Task: estimate the MACE-MPA-0 (machine-learned potential) result for HfZrAg (P4/nmm).
Answer: volume 20.9 Å³/atom

Q: What does PET-OMat-S+D3(BJ) (machine-learned potential) give for ordered Cd₀.₅Hg₀.₅S (C2)?
A: The volume is 22.3 Å³/atom.

Task: estimate the PBEsol result for strontium tin telluride (Sr₄SnTe₅) (R3̄m).
Answer: volume 35.2 Å³/atom

Task: estimate the PBEsol result for Ag2ZnSnS4 (I-42m).
Answer: volume 22.2 Å³/atom

Task: estimate the HSE06 result for Rb4Au4Se2TeS (Imm2).
Answer: volume 35.3 Å³/atom

Q: What does r2SCAN+rVV10 give for Co₂SbAsTe₂ (P2₁)?
A: The volume is 18.9 Å³/atom.

Q: What does MS2 give for RbLi₂SbBr₆ (R3̄) (ε_biax = +0.8% in the (0001) plane)?
A: The volume is 34.7 Å³/atom.

Q: What does MACE-MPA-0 (machine-learned potential) give for CuAl2-type iron digermanide (at a pressure of 3 GPa)?
A: The volume is 14.2 Å³/atom.

Q: What does BEEF-vdW give for CsSrH₂F (P4/mmm) (at a pressure of 1.5 GPa)?
A: The volume is 22.4 Å³/atom.

Q: What does r2SCAN+SOC give for Ca6PtAg (Amm2) (+0.75% uniaxial strain along [010])?
A: The volume is 32.4 Å³/atom.

Q: What does HSE06 give for gallium ferrite (P6₃/mmc) (remark: not the ground state)?
A: The volume is 10.4 Å³/atom.

Q: What does PBEsol give for ZnCd2S3 (Cmc21)?
A: The volume is 22.7 Å³/atom.

Task: estimate the MS0 result for hafnium tin carbide (Hf₃SnC) (Pm3̄m).
Answer: volume 17.9 Å³/atom

Q: What does MACE-MPA-0 (machine-learned potential) give for Ag₆As₂O₆SeS (R3)?
A: The volume is 18.6 Å³/atom.

Task: estimate the r2SCAN result for intermetallic MnCo₂ (Fd3̄m).
Answer: volume 12.2 Å³/atom

Task: estimate the r2SCAN result for PtAu (P4/mmm) (3 + 3 superlattice).
Answer: volume 16.4 Å³/atom

Task: estimate the r2SCAN result for lanthanum aluminum platinum germanide (La₄Al₃PtGe₄) (C2).
Answer: volume 23.6 Å³/atom

Task: estimate the PBEsol result for cadmium hafnium nitride (CdHfN₂) (R3̄m) (ε_biax = +0.8% in the (0001) plane).
Answer: volume 12.6 Å³/atom

Task: estimate the HSE06 result for calcium bismuth antimonide (Ca₂BiSb₂) (Immm) (ε_biax = -2.4% in the (100) plane).
Answer: volume 29.7 Å³/atom

Task: estimate the r2SCAN result for intermetallic Cu₅Al (Cmmm).
Answer: volume 11.9 Å³/atom

Q: What does rMS-RPBEl give for cobalt palladium boride (CoPdB₂) (Amm2)?
A: The volume is 9.0 Å³/atom.

Q: What does PBEsol give for Ga₂NSb (Pmc2₁) (uniaxially strained by +1.2% along [100])?
A: The volume is 18.6 Å³/atom.

Task: estimate the PBEsol result for intermetallic ZrAgAu₄ (F4̄3m).
Answer: volume 18.3 Å³/atom

As measured, unstrained Mg3BN3 (P63/mmc) has a volume of 12.46 Å³/atom (diffraction).
Task: estimate the PET-OMAD-S (machine-learned potential) result for Mg3BN3 (P4/mmm) (+1% uniaxial strain along [001]).
Answer: volume 10.8 Å³/atom